Relaxed structures from a DFT study of Ir on Si's site in HfSiO4 (I41/amd)

They can include metastable forms and reference structures, such as a clean host or a free molecule. Learned potentials proposed many of the starting structures, and made any amorphous part.

A periodic cell (Hf16IrO64Si15, charge -5), relaxed in r2SCAN with forces of up to 0.46 eV/Å left:
96
Lattice="6.5812 -6.5812 5.9708 6.5812 6.5812 5.9708 -6.5812 -6.5812 5.9708" pbc="T T T"
O -1.219 -1.634 2.633
O 1.216 -1.695 2.676
Si -0.025 -1.671 3.74
Hf 3.097 1.665 3.692
O 1.325 0.704 3.764
O 3.486 -0.445 4.127
O 3.291 -2.864 4.161
O 0.002 -2.913 4.792
O -0.291 -0.566 4.906
Si 3.3 -1.62 5.202
Hf -0.115 -5.042 5.295
O -4.541 -4.894 5.523
O 4.445 -4.944 5.609
O -2.212 -4.923 5.674
O 2.028 -4.929 5.662
O 4.526 1.681 5.712
O 2.075 1.827 5.718
O 2.056 -1.586 6.238
O 4.488 -1.62 6.302
Hf 6.578 -1.647 6.6
Si 3.259 -4.926 6.718
Hf -0.017 -1.666 6.699
Si 3.297 1.693 6.748
Hf 6.59 5.042 6.703
Si -3.537 -4.849 6.826
O 6.535 -3.633 6.805
O 6.646 -6.185 6.95
O 6.536 0.423 7.133
O -0.055 -6.119 7.238
O -0.039 -3.699 7.169
O 6.572 2.858 7.156
O -3.251 -6.174 7.763
O 3.28 -6.142 7.789
O 3.262 -3.694 7.768
O -3.003 -3.624 7.772
O 3.296 0.433 7.787
O 3.326 2.89 7.846
Hf -3.279 -8.187 8.208
Hf 3.294 -8.202 8.197
Hf 3.386 -1.654 8.207
Si 6.563 1.628 8.224
Si -0.055 -4.889 8.279
Ir 7.301 -4.619 8.35
O -1.222 -8.177 8.553
O 1.252 -8.151 8.598
O 5.447 -1.92 8.555
O 1.274 -1.688 8.599
O -1.18 -1.631 8.604
O 7.855 -1.541 8.587
O 1.194 -4.885 9.312
Si 6.814 -2.629 9.261
O 5.339 1.631 9.3
O 7.79 1.624 9.28
O -1.252 -4.902 9.365
O 5.261 -4.953 9.454
Si -0.005 -8.168 9.608
Hf 3.356 -4.929 9.745
Si 0.047 -1.663 9.66
Hf 3.281 1.658 9.742
Hf 9.824 1.651 9.717
O 3.325 -9.414 10.11
O 3.277 -7.003 10.117
O 3.286 -2.852 10.118
O 9.875 -2.823 10.107
O 3.33 -0.442 10.088
O 9.906 -0.403 10.128
O -0.043 -9.41 10.613
O -0.006 -6.981 10.735
O 0.019 -0.427 10.674
O 0.013 -2.848 10.772
O 6.563 -2.854 10.854
O 6.546 -0.368 10.926
Hf 6.564 -5.02 11.091
Hf -0.042 -11.52 11.187
Si 3.304 -8.21 11.19
Hf -0.044 -4.903 11.21
Si 3.297 -1.637 11.186
Si 9.881 -1.625 11.188
O 4.472 -4.951 11.711
O 2.033 -4.929 11.65
O 2.068 -8.229 12.223
O 2.072 -1.629 12.248
O 4.473 -8.196 12.307
O 4.476 -1.675 12.279
O 8.685 -1.629 12.275
O 11.099 -1.633 12.257
Hf 6.569 -1.575 12.551
Si 3.24 -4.921 12.728
O 6.603 -6.166 13.102
O 6.547 -3.68 13.118
O 3.243 -6.142 13.792
O 3.237 -3.7 13.796
Si 6.563 -4.912 14.145
Hf 3.302 -8.221 14.184
O 5.327 -4.952 15.218
O 7.798 -4.928 15.204

A periodic cell (Hf16IrO64Si15, charge -4, atomic moments summing to 0.9 μB), relaxed in r2SCAN with forces of up to 0.38 eV/Å left:
96
Lattice="6.5812 -6.5812 5.9708 6.5812 6.5812 5.9708 -6.5812 -6.5812 5.9708" pbc="T T T"
O -1.22 -1.626 2.632
O 1.216 -1.672 2.681
Si -0.029 -1.663 3.744
Hf 3.083 1.651 3.711
O 1.282 0.766 3.774
O 3.437 -0.442 4.121
O 3.296 -2.864 4.154
O 0.014 -2.916 4.782
O -0.282 -0.575 4.932
Hf 0 -5.064 5.247
Si 3.293 -1.625 5.2
O -2.082 -4.951 5.633
O -4.477 -4.896 5.586
O 4.482 -4.946 5.611
O 2.08 -4.926 5.655
O 4.508 1.678 5.673
O 2.066 1.829 5.725
O 2.058 -1.603 6.251
O 4.483 -1.603 6.294
Hf 6.568 -1.6 6.597
Si -3.303 -4.921 6.705
Si 3.303 -4.929 6.723
Hf -0.023 -1.684 6.701
Si 3.302 1.695 6.737
Hf 6.587 5.052 6.701
O 6.499 -3.583 6.818
O 6.651 -6.179 6.939
O -0.019 -3.711 7.15
O 6.544 0.451 7.11
O 6.578 2.874 7.147
O -0.017 -6.128 7.215
O -3.318 -6.146 7.766
O 3.287 -6.147 7.79
O -3.229 -3.688 7.752
O 3.298 -3.705 7.782
O 3.292 0.442 7.785
O 3.342 2.883 7.844
Hf -3.292 -8.205 8.207
Hf 3.294 -8.204 8.196
Hf 3.358 -1.65 8.2
Si 6.579 1.646 8.21
Si -0.034 -4.898 8.259
Ir 7.128 -4.544 8.415
O -1.23 -8.173 8.564
O 1.249 -8.16 8.596
O 5.405 -1.823 8.569
O -1.205 -1.664 8.602
O 1.256 -1.691 8.6
O 7.836 -1.531 8.585
O -1.257 -4.897 9.318
O 1.202 -4.89 9.309
Si 6.733 -2.512 9.327
O 5.357 1.623 9.281
O 7.807 1.625 9.274
O 5.28 -5.041 9.466
Si -0.005 -8.172 9.614
Hf 3.354 -4.94 9.742
Si 0.026 -1.664 9.659
Hf 9.863 1.649 9.716
Hf 3.297 1.653 9.701
O 3.318 -9.435 10.116
O 3.276 -7.015 10.118
O 3.3 -2.856 10.12
O 9.854 -2.83 10.085
O 3.306 -0.433 10.093
O 9.902 -0.411 10.121
O -0.02 -9.408 10.63
O -0.015 -6.971 10.725
O 0.013 -0.423 10.673
O 0.003 -2.848 10.767
O 6.48 -2.855 10.899
O 6.604 -0.391 10.914
Hf -0.008 -11.521 11.216
Si 3.291 -8.223 11.189
Hf 6.548 -5.023 11.162
Hf -0.043 -4.89 11.192
Si 3.292 -1.638 11.185
Si 9.877 -1.636 11.18
O 2.034 -4.931 11.643
O 4.465 -4.95 11.702
O 2.056 -8.2 12.227
O 11.096 -1.642 12.249
O 4.457 -8.256 12.314
O 8.688 -1.654 12.275
O 2.068 -1.645 12.251
O 4.465 -1.627 12.29
Hf 6.571 -1.581 12.572
Si 3.237 -4.924 12.724
O 6.605 -6.174 13.129
O 6.557 -3.689 13.143
O 3.258 -6.146 13.789
O 3.248 -3.704 13.793
Hf 3.276 -8.214 14.174
Si 6.58 -4.92 14.172
O 5.345 -4.953 15.237
O 7.816 -4.93 15.234

A periodic cell (Hf16IrO64Si15, charge -2, atomic moments summing to 0.9 μB), relaxed in r2SCAN with forces of up to 0.14 eV/Å left:
96
Lattice="6.5812 -6.5812 5.9708 6.5812 6.5812 5.9708 -6.5812 -6.5812 5.9708" pbc="T T T"
O -1.187 -1.712 2.648
O 1.257 -1.693 2.656
Si 0.037 -1.663 3.721
Hf 3.155 1.625 3.715
O 3.3 -2.877 4.143
O 3.303 -0.446 4.127
O 0.026 -2.885 4.804
O 0.006 -0.474 4.831
Hf 0.018 -4.947 5.238
Si 3.304 -1.652 5.214
O -4.459 -4.927 5.597
O 4.509 -4.899 5.564
O 4.522 1.627 5.642
O 2.105 -5.011 5.707
O -2.052 -4.935 5.653
O 2.089 1.649 5.658
O 2.085 -1.644 6.28
O 4.508 -1.649 6.3
Hf 6.628 4.873 6.63
Si -3.288 -4.953 6.713
Si 3.377 -4.891 6.716
Hf 6.583 -1.791 6.709
Hf 0.008 -1.643 6.695
Si 3.313 1.64 6.713
O 6.687 -6.333 6.881
O 6.517 -3.743 6.989
O -0.009 -6.156 7.125
O 0.008 -3.734 7.124
O 6.593 0.38 7.138
O 6.61 2.804 7.125
O -3.299 -6.181 7.775
O 3.735 -6.077 7.816
O -3.318 -3.746 7.799
O 3.263 -3.686 7.782
O 3.302 0.428 7.797
O 3.311 2.866 7.789
Hf -3.276 -8.252 8.199
Hf 3.345 -8.248 8.207
Si -0.004 -4.944 8.22
Hf 3.299 -1.643 8.209
Si 6.596 1.594 8.209
Ir 5.917 -5.406 8.425
O -1.201 -8.226 8.599
O 1.25 -8.199 8.605
O -1.229 -1.72 8.597
O 1.216 -1.676 8.556
O 7.803 -1.682 8.601
O 5.363 -1.64 8.667
O -1.235 -4.953 9.279
O 1.239 -4.981 9.262
O 5.373 1.64 9.285
O 7.806 1.632 9.312
O 7.71 -4.996 9.369
Si 0.012 -1.705 9.643
Si 0.021 -8.228 9.674
Si 6.615 -1.666 9.711
Hf 3.297 1.641 9.695
Hf 9.898 1.619 9.707
Hf 3.38 -4.883 9.785
O 5.223 -4.093 9.755
O 3.316 -9.447 10.099
O 3.296 -7.031 10.078
O 9.837 -2.878 10.127
O 3.1 -2.816 10.112
O 9.906 -0.453 10.117
O 3.309 -0.41 10.125
O 0.034 -9.465 10.702
O 0.037 -2.915 10.735
O 0.034 -0.473 10.662
O 0.002 -7.029 10.759
O 6.584 -0.404 10.757
O 6.875 -2.755 10.896
Hf 6.57 -4.882 11.143
Hf 0.035 -11.543 11.244
Si 3.296 -8.229 11.178
Hf -0.007 -4.995 11.186
Si 9.901 -1.659 11.198
Si 3.297 -1.637 11.187
O 2.069 -4.953 11.622
O 4.491 -5.144 11.715
O 4.548 -1.693 12.222
O 11.131 -1.725 12.247
O 2.084 -8.249 12.252
O 4.503 -8.241 12.265
O 2.123 -1.664 12.297
O 8.743 -1.517 12.339
Si 3.256 -5.003 12.726
Hf 6.631 -1.639 12.682
O 6.611 -6.182 13.116
O 6.58 -3.714 13.121
O 3.208 -6.197 13.817
O 3.296 -3.756 13.77
Hf 3.281 -8.262 14.178
Si 6.593 -4.955 14.173
O 5.356 -4.973 15.221
O 7.827 -4.934 15.233

A periodic cell (Hf16IrO64Si15, charge -3), relaxed in r2SCAN with forces of up to 0.13 eV/Å left:
96
Lattice="6.5812 -6.5812 5.9708 6.5812 6.5812 5.9708 -6.5812 -6.5812 5.9708" pbc="T T T"
O -1.217 -1.652 2.636
O 1.19 -1.228 2.626
Si -0.019 -1.569 3.711
Hf 3.352 1.653 3.808
O 3.17 -2.808 4.084
O 3.38 -0.418 4.187
O 0.052 -2.844 4.727
O -0.03 -0.438 4.86
Hf -0.106 -4.938 5.233
Si 3.303 -1.652 5.222
O -4.51 -4.815 5.453
O 4.365 -4.695 5.518
O -2.183 -4.98 5.671
O 1.993 -4.953 5.663
O 2.101 1.648 5.744
O 4.551 1.661 5.681
O 4.518 -1.714 6.297
O 2.088 -1.639 6.291
Hf 6.568 5.05 6.629
O 5.797 -6.274 6.668
Si 3.262 -4.919 6.696
Hf 6.598 -1.808 6.723
Hf 0.014 -1.636 6.694
Si -3.561 -5.02 6.793
Si 3.33 1.635 6.763
O 6.659 -3.816 7.031
O -0.022 -6.167 7.14
O -0.035 -3.731 7.096
O 6.577 0.396 7.14
O 6.616 2.874 7.158
O 3.286 -6.17 7.741
O -3.032 -6.204 7.831
O -3.299 -3.729 7.797
O 3.294 -3.725 7.798
O 3.354 0.39 7.804
O 3.327 2.853 7.834
Ir 7.223 -5.597 7.867
Hf -3.248 -8.2 8.209
Hf 3.31 -8.229 8.195
Si 0.025 -4.936 8.207
Hf 3.315 -1.674 8.208
Si 6.574 1.631 8.199
O -1.202 -8.253 8.617
O 1.231 -8.229 8.617
O 1.244 -1.752 8.552
O -1.195 -1.673 8.614
O 5.383 -1.694 8.619
O 7.817 -1.664 8.629
O -1.157 -4.892 9.316
O 1.25 -4.938 9.262
O 5.36 1.642 9.3
O 7.773 1.617 9.297
O 5.349 -4.939 9.467
O 7.987 -4.847 9.513
Si 0.014 -8.218 9.695
Hf 3.434 -4.947 9.713
Si 0.057 -1.701 9.651
Si 6.595 -1.65 9.696
Hf 3.275 1.648 9.725
Hf 9.826 1.658 9.708
O 3.332 -9.421 10.089
O 3.301 -7.017 10.116
O 3.297 -2.873 10.121
O 9.901 -2.843 10.098
O 3.291 -0.461 10.111
O 9.899 -0.418 10.155
O 0.2 -0.455 10.643
O -0.024 -9.439 10.746
O 0.013 -7.007 10.763
O 0.032 -2.874 10.768
O 6.604 -2.82 10.809
O 6.562 -0.418 10.761
Hf 6.573 -4.909 11.098
Hf -0.056 -11.543 11.209
Si 3.302 -8.235 11.188
Hf 0.045 -4.949 11.2
Si 3.308 -1.667 11.198
Si 9.871 -1.66 11.196
O 2.072 -4.956 11.627
O 4.508 -4.94 11.719
O 2.086 -8.25 12.262
O 4.514 -8.242 12.27
O 11.062 -1.808 12.265
O 2.12 -1.669 12.302
O 4.533 -1.685 12.263
O 8.647 -1.648 12.262
Si 3.262 -4.955 12.724
Hf 6.591 -1.662 12.684
O 6.577 -6.194 13.12
O 6.557 -3.712 13.097
O 3.244 -6.184 13.788
O 3.232 -3.726 13.791
Hf 3.305 -8.277 14.18
Si 6.565 -4.947 14.153
O 5.328 -4.958 15.214
O 7.808 -4.925 15.175

A periodic cell (Hf16IrO64Si15, charge -4, atomic moments summing to 0.9 μB), relaxed in r2SCAN with forces of up to 0.35 eV/Å left:
96
Lattice="6.5812 -6.5812 5.9708 6.5812 6.5812 5.9708 -6.5812 -6.5812 5.9708" pbc="T T T"
O 2.357 0.716 2.138
O -1.271 -1.628 2.695
O 1.178 -1.649 2.661
Si -0.029 -1.598 3.74
Hf 3.102 1.742 3.814
O 3.274 -2.814 4.192
O 3.322 -0.369 4.165
O 0.006 -2.821 4.826
O -0.056 -0.429 4.88
Hf -0.045 -4.883 5.244
Si 3.291 -1.593 5.234
O 4.478 -4.867 5.642
O -2.083 -4.68 5.589
O -4.432 -5.017 5.659
O 2.063 -4.879 5.658
O 2.036 1.689 5.706
O 4.479 1.696 5.703
O 2.067 -1.571 6.308
O 4.489 -1.606 6.334
Si 3.287 -4.892 6.734
Hf 6.572 -1.733 6.735
Hf -0.012 -1.598 6.728
Hf 6.548 5.01 6.685
Si -3.231 -5.104 6.824
Si 3.265 1.685 6.771
O 6.412 -6.232 6.968
O -2.389 -6.503 7.111
O 0.149 -6.086 7.134
O 6.698 -3.665 7.068
O 6.551 2.877 7.144
O -0.017 -3.672 7.167
O 6.556 0.432 7.163
O 3.298 -6.109 7.814
O -3.17 -3.734 7.815
O 3.269 -3.668 7.793
O 3.27 0.456 7.836
O 3.252 2.909 7.836
Hf 3.251 -8.18 8.228
Hf -3.32 -8.011 8.154
Si -0.002 -4.905 8.245
Hf 3.286 -1.618 8.229
Si 6.559 1.662 8.216
O -1.241 -8.226 8.636
O 1.193 -8.157 8.649
O -1.242 -1.638 8.623
O 1.203 -1.631 8.611
Ir 7.184 -5.182 8.742
O 5.353 -1.683 8.66
O 7.796 -1.583 8.667
O -1.233 -4.955 9.309
O 1.209 -4.894 9.327
O 5.335 1.686 9.284
O 7.755 1.663 9.325
O 5.316 -4.79 9.482
Si -0.029 -8.199 9.714
Hf 3.363 -4.891 9.746
Si -0.015 -1.644 9.686
Si 6.573 -1.626 9.732
Hf 9.863 1.722 9.731
Hf 3.278 1.687 9.791
O 3.22 -9.38 10.12
O 3.264 -6.97 10.148
O 3.153 -2.829 10.078
O 9.82 -2.786 10.141
O 3.387 -0.43 10.156
O 9.86 -0.37 10.155
O -0.004 -0.418 10.712
O -0.017 -9.42 10.768
O -0.027 -6.99 10.793
O -0.031 -2.852 10.767
O 6.479 -0.38 10.791
O 6.648 -2.77 10.87
Si 3.272 -8.189 11.215
Hf -0.043 -4.931 11.208
Hf 6.491 -4.848 11.233
Si 3.31 -1.673 11.21
Si 9.822 -1.578 11.226
Hf 0.021 -11.51 11.376
O 2.008 -4.899 11.667
O 4.424 -4.918 11.719
O 4.518 -2.083 12.19
O 2.076 -8.196 12.308
O 4.493 -8.186 12.282
O 11.039 -1.65 12.292
O 2.077 -1.576 12.268
O 8.612 -1.571 12.307
Hf 6.481 -1.583 12.715
Si 3.202 -4.886 12.767
O 6.568 -6.131 13.18
O 6.615 -3.656 13.193
O 3.233 -6.132 13.815
O 3.179 -3.672 13.846
Hf 3.273 -8.246 14.189
Si 6.576 -4.895 14.245
O 5.323 -4.894 15.268
O 7.802 -4.914 15.311

A periodic cell (Hf16IrO64Si15, charge -5), relaxed in r2SCAN with forces of up to 0.27 eV/Å left:
96
Lattice="6.5812 -6.5812 5.9708 6.5812 6.5812 5.9708 -6.5812 -6.5812 5.9708" pbc="T T T"
O 1.144 -1.679 2.573
O -1.584 -2.537 3.355
Si -0.198 -1.679 3.599
Hf 3.189 1.672 3.699
O 3.24 -2.783 4.048
O 3.311 -0.397 4.098
O 0.282 -2.836 4.825
O -0.093 -0.49 4.765
Hf 0.2 -4.884 5.222
Si 3.312 -1.614 5.168
O 4.534 -4.605 5.334
O -4.418 -4.995 5.556
O 2.263 -5.005 5.63
O -1.993 -4.833 5.615
O 4.534 1.684 5.608
O 2.109 1.673 5.655
O 4.545 -1.623 6.219
O 2.14 -1.577 6.284
Hf 6.618 -1.705 6.644
Hf 0.047 -1.626 6.596
Hf 6.601 5.206 6.604
Si -3.244 -4.911 6.662
Si 3.333 1.667 6.699
Si 3.755 -5 6.757
O 6.657 -3.647 6.922
O 0.038 -6.105 7.092
O 0.088 -3.685 7.106
O 6.63 0.452 7.075
O 6.555 2.894 7.1
Ir 6.124 -5.493 7.583
O -3.237 -6.132 7.736
O -3.315 -3.692 7.737
O 3.401 -3.694 7.749
O 3.383 0.434 7.746
O 3.166 -6.155 7.823
O 3.309 2.876 7.779
Hf -3.343 -8.186 8.172
Si 0.033 -4.899 8.187
Hf 3.34 -1.648 8.16
Si 6.604 1.663 8.162
Hf 3.476 -8.191 8.265
O 5.546 -7.273 8.292
O 1.242 -8.12 8.518
O -1.18 -1.626 8.544
O -1.216 -8.16 8.556
O 1.268 -1.616 8.563
O 5.406 -1.625 8.579
O 7.847 -1.609 8.615
O -1.21 -4.883 9.223
O 7.843 1.676 9.242
O 1.222 -4.86 9.282
O 5.437 1.5 9.271
O 7.861 -5.011 9.36
O 5.277 -4.764 9.439
Si 0.035 -8.118 9.598
Si 0.039 -1.611 9.618
Hf 3.344 -4.912 9.706
Si 6.617 -1.619 9.664
Hf 3.379 1.741 9.668
Hf 9.914 1.693 9.676
O 3.336 -7.013 10.135
O 3.267 -2.808 10.088
O 9.901 -2.833 10.056
O 3.356 -0.382 10.061
O 9.978 -0.418 10.085
O 2.838 -9.458 10.186
O 0.041 -9.332 10.647
O 0.028 -6.918 10.691
O 0.027 -2.806 10.707
O 0.031 -0.366 10.66
O 6.639 -0.403 10.75
O 6.615 -2.813 10.751
Hf 6.603 -4.943 10.98
Hf 0.059 -11.406 11.11
Si 3.326 -1.582 11.145
Si 3.259 -8.258 11.17
Hf 0.002 -4.867 11.167
Si 9.899 -1.639 11.159
O 2.079 -4.898 11.601
O 4.521 -4.925 11.662
O 4.509 -8.326 12.215
O 11.11 -1.698 12.235
O 4.535 -1.619 12.22
O 8.67 -1.643 12.187
O 2.106 -1.549 12.22
O 2.103 -8.106 12.304
Hf 6.641 -1.629 12.637
Si 3.292 -4.913 12.68
O 6.64 -6.159 13.009
O 6.643 -3.672 13.049
O 3.294 -6.138 13.743
O 3.271 -3.671 13.723
Hf 3.32 -8.208 14.144
Si 6.651 -4.929 14.071
O 7.88 -4.968 15.131
O 5.395 -4.922 15.088

A periodic cell (Hf16IrO64Si15, charge -5), relaxed in r2SCAN with forces of up to 0.29 eV/Å left:
96
Lattice="6.5812 -6.5812 5.9708 6.5812 6.5812 5.9708 -6.5812 -6.5812 5.9708" pbc="T T T"
O 1.161 -1.686 2.632
O -1.271 -1.722 2.673
Si -0.043 -1.693 3.722
Hf 3.165 1.588 3.736
O 3.211 -2.92 4.133
O 3.256 -0.498 4.137
O -0.054 -2.913 4.792
O -0.034 -0.505 4.818
Hf 0.038 -5.034 5.171
Si 3.206 -1.718 5.208
O 1.953 -5.161 5.469
O -4.49 -5.043 5.545
O 4.455 -4.93 5.528
O -2.11 -4.949 5.63
O 4.468 1.589 5.633
O 2.047 1.609 5.686
O 2.014 -1.688 6.293
O 4.428 -1.708 6.272
Hf 6.466 -1.866 6.633
Si -3.331 -4.989 6.696
Hf -0.073 -1.714 6.684
Si 3.266 1.627 6.729
Hf 6.533 4.93 6.67
O 6.449 -6.284 6.929
O -0.003 -3.791 7.101
O 6.534 0.352 7.071
O 6.474 2.804 7.059
O -0.053 -6.232 7.15
Si 4.404 -4.804 7.152
Ir 6.586 -4.407 7.639
O -3.327 -6.222 7.758
O 3.626 -6.133 7.838
O -3.334 -3.775 7.777
O 3.26 0.396 7.786
O 3.263 2.854 7.794
O 3.388 -3.714 7.855
Si 6.494 1.586 8.132
Hf -3.345 -8.298 8.213
Hf 3.277 -8.175 8.185
Si -0.012 -4.995 8.189
Hf 3.296 -1.682 8.231
O 7.326 -2.697 8.307
O -1.271 -1.797 8.541
O -1.266 -8.305 8.599
O 1.195 -8.258 8.582
O 1.187 -1.751 8.58
O 5.319 -1.51 8.63
O 5.287 1.583 9.221
O 7.697 1.749 9.179
O -1.242 -4.989 9.258
O 1.205 -5.007 9.265
O 8.101 -0.862 9.278
O 7.823 -5.078 9.38
Si -0.031 -8.287 9.643
O 5.243 -4.966 9.553
Si -0.058 -1.772 9.618
Si 6.69 -1.655 9.603
Hf 3.264 1.619 9.692
Hf 3.311 -4.97 9.805
Hf 9.715 1.504 9.833
O 3.203 -9.474 10.12
O 3.177 -7.058 10.129
O 3.222 -2.882 10.149
O 9.783 -2.897 10.135
O 3.231 -0.464 10.116
O 10.298 -0.487 10.169
O -0.018 -9.51 10.716
O -0.055 -7.073 10.709
O -0.047 -2.962 10.719
O -0.008 -0.549 10.655
O 6.622 -2.845 10.78
O 6.298 -0.501 10.83
Hf -0.021 -11.649 11.111
Hf 6.54 -4.964 11.073
Si 3.209 -8.269 11.21
Hf -0.052 -5.018 11.162
Si 3.24 -1.666 11.203
Si 9.884 -1.653 11.189
O 2.007 -4.992 11.651
O 4.441 -4.977 11.75
O 4.45 -8.261 12.229
O 1.998 -8.242 12.298
O 11.054 -1.802 12.305
O 2.016 -1.679 12.259
O 4.429 -1.722 12.298
O 8.655 -1.555 12.252
Hf 6.531 -1.678 12.599
Si 3.205 -4.986 12.767
O 6.543 -6.231 13.095
O 6.561 -3.747 13.065
O 3.23 -6.215 13.805
O 3.169 -3.732 13.772
Si 6.523 -4.978 14.125
Hf 3.101 -8.271 14.258
O 7.779 -4.98 15.176
O 5.313 -4.946 15.191

A periodic cell (Hf16IrO64Si15, charge -3), relaxed in r2SCAN with forces of up to 0.13 eV/Å left:
96
Lattice="6.5812 -6.5812 5.9708 6.5812 6.5812 5.9708 -6.5812 -6.5812 5.9708" pbc="T T T"
O -1.249 -1.912 2.606
O 1.228 -1.646 2.64
Si -0.064 -1.383 3.643
Hf 3.149 1.621 3.716
O 3.295 -2.878 4.137
O 3.287 -0.448 4.147
O -0.027 -2.761 4.766
O 0.139 -0.436 4.985
Hf 0.018 -4.838 5.204
Si 3.303 -1.665 5.22
O -4.444 -4.97 5.598
O -2.044 -4.925 5.646
O 4.517 -4.912 5.578
O 4.53 1.624 5.646
O 2.112 -4.999 5.709
O 2.098 1.66 5.663
O 2.116 -1.697 6.318
O 4.519 -1.665 6.292
Hf 6.608 4.866 6.63
Si -3.275 -4.959 6.712
Si 3.386 -4.926 6.727
Hf 6.589 -1.797 6.695
Hf 0.023 -1.639 6.683
Si 3.318 1.622 6.714
O 6.692 -6.349 6.894
O 6.601 -3.711 6.94
O -0.01 -6.137 7.111
O 0.018 -3.725 7.108
O 6.6 0.388 7.146
O 6.647 2.795 7.092
O -3.29 -6.18 7.78
O 3.725 -6.136 7.81
O -3.32 -3.747 7.789
O 3.302 -3.728 7.802
O 3.308 0.405 7.791
O 3.284 2.838 7.793
Hf -3.321 -8.251 8.201
Hf 3.336 -8.279 8.199
Si 0.005 -4.938 8.209
Hf 3.307 -1.675 8.212
Si 6.601 1.613 8.201
Ir 5.944 -5.586 8.541
O -1.229 -8.191 8.59
O 1.23 -8.178 8.588
O -1.236 -1.721 8.604
O 1.227 -1.69 8.575
O 7.812 -1.657 8.609
O 5.367 -1.65 8.667
O 1.247 -4.979 9.251
O -1.23 -4.939 9.268
O 5.37 1.659 9.269
O 7.805 1.672 9.312
O 7.723 -5.022 9.379
Si 0.009 -1.694 9.645
Si 0 -8.207 9.654
O 5.262 -4.165 9.739
Si 6.618 -1.625 9.712
Hf 3.293 1.626 9.693
Hf 9.901 1.623 9.715
Hf 3.422 -4.933 9.778
O 3.271 -9.478 10.116
O 3.286 -7.065 10.077
O 9.822 -2.881 10.111
O 3.147 -2.845 10.114
O 9.899 -0.451 10.118
O 3.308 -0.43 10.117
O 0.016 -9.452 10.661
O -0.002 -7.016 10.75
O 0.037 -2.913 10.728
O 0.019 -0.464 10.664
O 6.583 -0.356 10.745
O 6.84 -2.728 10.89
Si 3.289 -8.253 11.181
Hf 0.006 -4.989 11.178
Hf 6.576 -4.889 11.169
Si 3.297 -1.654 11.183
Si 9.886 -1.666 11.186
Hf 0.046 -11.516 11.28
O 2.082 -4.977 11.61
O 4.501 -5.146 11.736
O 4.538 -1.683 12.224
O 11.119 -1.746 12.221
O 2.083 -8.241 12.258
O 4.494 -8.235 12.269
O 2.114 -1.682 12.281
O 8.729 -1.534 12.324
Si 3.254 -5.002 12.728
Hf 6.614 -1.608 12.673
O 6.578 -3.694 13.135
O 6.611 -6.173 13.176
O 3.203 -6.19 13.827
O 3.282 -3.75 13.764
Hf 3.282 -8.261 14.172
Si 6.589 -4.929 14.197
O 5.342 -4.94 15.229
O 7.824 -4.92 15.253

A periodic cell (Hf16IrO64Si15, charge -5), relaxed in r2SCAN with forces of up to 0.22 eV/Å left:
96
Lattice="6.5812 -6.5812 5.9708 6.5812 6.5812 5.9708 -6.5812 -6.5812 5.9708" pbc="T T T"
O 2.352 0.609 2.133
O 1.229 -1.771 2.599
O -1.23 -1.537 2.676
Si 0.073 -1.211 3.68
Hf 3.029 1.669 3.822
O 3.3 -2.845 4.21
O 3.355 -0.405 4.162
O 0.08 -2.668 4.786
O -0.317 -0.4 5.089
Hf -0.039 -4.745 5.205
Si 3.295 -1.616 5.237
O 2.06 -4.876 5.647
O 4.47 -4.904 5.644
O -2.086 -4.651 5.601
O -4.433 -5.026 5.662
O 2.024 1.677 5.739
O 4.465 1.673 5.692
O 4.49 -1.611 6.339
O 2.074 -1.539 6.311
Si 3.277 -4.899 6.731
Hf 6.566 -1.743 6.725
Hf -0.035 -1.597 6.725
Hf 6.569 4.992 6.691
Si -3.243 -5.133 6.826
Si 3.269 1.686 6.779
O 6.423 -6.237 6.959
O 6.661 -3.652 7.034
O -2.388 -6.523 7.061
O 0.155 -6.074 7.121
O -0.016 -3.67 7.15
O 6.516 2.869 7.115
O 6.541 0.438 7.172
O 3.284 -6.109 7.817
O 3.269 -3.668 7.779
O 3.275 2.915 7.834
O -3.243 -3.792 7.852
O 3.284 0.467 7.854
Hf -3.315 -8.04 8.131
Hf 3.305 -8.174 8.233
Si -0.002 -4.907 8.233
Hf 3.285 -1.615 8.224
Si 6.556 1.679 8.209
O -1.22 -8.204 8.617
O 1.222 -8.128 8.648
O -1.252 -1.664 8.643
O 1.214 -1.637 8.624
O 5.349 -1.665 8.659
O 7.79 -1.59 8.658
Ir 7.154 -5.399 8.816
O -1.232 -4.958 9.295
O 1.21 -4.883 9.317
O 5.343 1.732 9.292
O 7.762 1.683 9.305
O 5.304 -4.863 9.476
Si -0.011 -8.18 9.696
Si -0.011 -1.641 9.689
Si 6.569 -1.597 9.732
Hf 9.868 1.705 9.731
Hf 3.364 -4.897 9.75
Hf 3.283 1.694 9.8
O 3.234 -9.375 10.111
O 3.183 -2.83 10.063
O 9.787 -2.827 10.147
O 9.859 -0.399 10.145
O 3.281 -6.971 10.176
O 3.403 -0.425 10.154
O -0.015 -9.405 10.738
O -0.001 -0.411 10.705
O -0.027 -6.98 10.788
O -0.025 -2.854 10.766
O 6.652 -2.77 10.839
O 6.49 -0.346 10.781
Si 3.273 -8.204 11.227
Hf -0.059 -4.929 11.197
Si 3.336 -1.675 11.199
Si 9.821 -1.608 11.221
Hf 6.485 -4.875 11.252
Hf 0.017 -11.492 11.388
O 1.993 -4.905 11.676
O 4.408 -4.894 11.718
O 4.535 -2.102 12.181
O 2.089 -1.6 12.232
O 4.441 -8.278 12.347
O 2.056 -8.206 12.298
O 11.047 -1.667 12.278
O 8.62 -1.576 12.305
Hf 6.497 -1.555 12.698
Si 3.194 -4.9 12.768
O 6.579 -6.119 13.249
O 6.626 -3.634 13.205
O 3.236 -6.152 13.809
O 3.196 -3.693 13.85
Hf 3.262 -8.279 14.197
Si 6.586 -4.863 14.266
O 5.329 -4.871 15.286
O 7.816 -4.875 15.328
